Simulation summary

formula	symmetry	system	expt.	theory	remark	result
Ag7Cu	Fmmm	-	-	r2SCAN	without LO-TO splitting	highest-frequency Γ mode without LO–TO splitting 175 cm⁻¹
cubic BaRaZrSnO₆	F4̄3m	-	-	LAK	-	me* 0.45 m_e
monoclinic Cd₂HgSe₃	Cc	+0.75% biaxial strain in the (001) plane	-	HSEsol	-	calculated VBM–CBM gap 0.81 eV
tetragonal TaCoGe	P4/nmm	-0.75% uniaxial strain along [001]	-	r2SCAN+SOC	-	density of electronic states g(E) within roughly 0.2 eV on either side of the Fermi level 0.348 states/eV per atom; ΔE vs. the undeformed cell 0.742 meV/atom; applied uniaxial stress (σ > 0 for tension) -2.334 GPa
tetragonal Ta₂TiC₃	P4/nmm	-	-	r2SCAN	-	density of electronic states g(E) within roughly 0.4 eV on either side of the Fermi level 0.277 states/eV per atom
cubic FeIn	Pm3̄m	-	-	HSE06	-	density of electronic states g(E) within roughly 0.2 eV on either side of the Fermi level 0.785 states/eV per atom; spin polarization near EF -65.24 %; largest local spin magnetic moment μ_spin 3.002 Bohr magnetons
cubic ZrTiZn₄	F4̄3m	+2.25% biaxial strain in the (001) plane	-	BLYP	-	calculated VBM–CBM gap 0.00 eV
Na3As-type lithium phosphide	-	at 3 GPa	-	PBEsol	without LO-TO splitting	highest-frequency Γ mode without LO–TO splitting 525 cm⁻¹
rhombohedral RaCaSeTe	R3m	-	-	r2SCAN	-	highest Γ-point phonon frequency of the simulation cell 187.3 cm⁻¹
orthorhombic Ga₃AlP₃Sb	Amm2	on the lattice of Ga3AlAs3Sb	-	MACE-MPA-0 (machine-learned potential)	-	lowest q = 0 optical phonon frequency ν_opt (minus sign if imaginary) 62.25 cm⁻¹
tetragonal YAu₂Ge₂	I4/mmm	-	-	HSE06	without LO-TO splitting	highest-frequency Γ mode without LO–TO splitting 289 cm⁻¹
hexagonal CaRhP	P6₃/mmc	-	-	MS-B86bl	-	heat of formation -0.89 eV/atom
rhombohedral LiCuHfBr₆	R3	-	-	SevenNet-0 (machine-learned potential)	-	K0 7 GPa
monoclinic Ba₂Ag₂O₃	C2/m	-	-	HSE06	-	calculated VBM–CBM gap 3.12 eV
tetragonal Nb₆WPt	I4/mmm	-	-	RPA@r2SCAN	-	heat of formation -0.17 eV/atom
moganite (SiO2)	C2/c	+3% biaxial strain in the (100) plane	unstrained SiO2 (C2/c): volume = 12.67 Å³/atom (298 K, diffraction)	non-SCC DFTB (tight binding)	doubtful	volume 13.3 Å³ per atom
rhombohedral FeAsF₆	R3̄	-	-	LDA	not the ground state	largest local spin magnetic moment μ_spin 4.067 Bohr magnetons
tetragonal Hf₃In₂Al	P4/mmm	-	-	PBEsol	-	C33 173.5 GPa; C44 86.01 GPa; Drude plasma energy ħω_p averaged over directions 4.936 eV; intraband plasma frequency ωp (E ∥ ab) 5.650 eV; intraband plasma frequency ωp (E ∥ c) 3.041 eV; bulk resistivity × MFP, directional mean 11.52 10⁻¹⁶ Ω m²
rhombohedral Al₅AsSb₄	R3m	at 3 GPa	-	HSEsol	-	calculated lowest direct bandgap 1.256 eV
monoclinic GeCu₂O₄	C2/c	+2.4% uniaxial strain along [100], other dimensions held	-	PBEsol	-	calculated VBM–CBM gap 0.00 eV
rhombohedral BAl₃PSb₃	R3m	-	-	r2SCAN	-	density of electronic states g(E) within roughly 0.2 eV on either side of the Fermi level 0.080 states/eV per atom
monoclinic Hf₂ZrS₂Te₃Se	Cm	-	-	LDA	-	density of electronic states g(E) within roughly 0.4 eV on either side of the Fermi level 0.222 states/eV per atom
rhombohedral TiHf₂Nb₃C₃	R3	-	-	HSE12	-	density of electronic states g(E) within roughly 0.2 eV on either side of the Fermi level 0.708 states/eV per atom
hexagonal SrCd₅	P6/mmm	-	-	HSE06	-	calculated VBM–CBM gap 0.00 eV